Simulation summary

Crystal	Symmetry	Case	measured	Functional	Remark	ω<sub>max</sub>(Γ) [cm-1]
Cu3VSe4	P-43m	-	Cu3VSe4 (P-43m): highest zone-centre phonon 343.3 cm⁻¹ (nanostructure, Raman)	PBEsol	without LO-TO splitting	347
rock salt BrLi	-	external pressure of 5 GPa	BrLi (Fm-3m): highest zone-centre phonon 170 cm⁻¹ (film, far-infrared transmission)	PBE	without LO-TO splitting	231
zinc blende GaP	-	-	highest zone-centre phonon 367 cm⁻¹ (zinc blende, Raman spectroscopy)	PBEsol	without LO-TO splitting	355
MgSSeZn	P3m1	-	-	PBEsol	without LO-TO splitting	345